Simulation summary

[r2SCAN meta-GGA] Sc3Pd2Zn3 [#189]: calculated band gap = 0.0 eV
[MS2] HgGaAlS3Se [P1], -2% biaxial strain in the (010) plane: calculated band gap = 2.0 eV
[PBEsol+DMFT] Mn2CoZn [#99], (100) plane strained biaxially by -1.5%: calculated band gap = 0.0 eV
[HSE06 hybrid DFT] SnO2 (tin dioxide) [#137]: calculated band gap = 2.7 eV; vs observed: SnO2 (P42/mnm): band gap = 3.7 eV (n-type)
[mBEEF] Hf3CO2 [Immm], +2% biaxial strain in the (001) plane: calculated band gap = 0.0 eV
[GFN1-xTB (tight binding)] 4H-silicon carbide, uniaxial strain ε = +2.4% along [11-20]: calculated band gap = 2.3 eV; vs observed: unstrained SiC (4H, P63mc): band gap = 3.26 eV (below 5 K)
[HISS] Sc4HfAg [P4/mmm]: calculated band gap = 0.0 eV
[HSE06 hybrid DFT] hcp cadmium: calculated band gap = 0.0 eV; vs observed: band gap = 0 eV (a metal, no gap)
[HSE06 hybrid DFT] Fr2BaCl4 [#139]: calculated band gap = 5.6 eV
[r2SCAN+rVV10] Sr2CrNbO6 [#12], uniaxial strain ε = +2% along [010] (remark: not the ground state): calculated band gap = 1.6 eV; vs observed: unstrained Sr2CrNbO6 (Fm-3m): band gap = 2.36 eV (diffuse reflectance)
[HISS] Ag8CuNi [Cmmm]: calculated band gap = 0.0 eV
[HSE06 hybrid DFT] ZnCN2 [I-42d], -1.5% uniaxial strain along [110]: calculated band gap = 4.9 eV; vs observed: unstrained ZnCN2 (I-42d): band gap = 4.32 eV (indirect gap)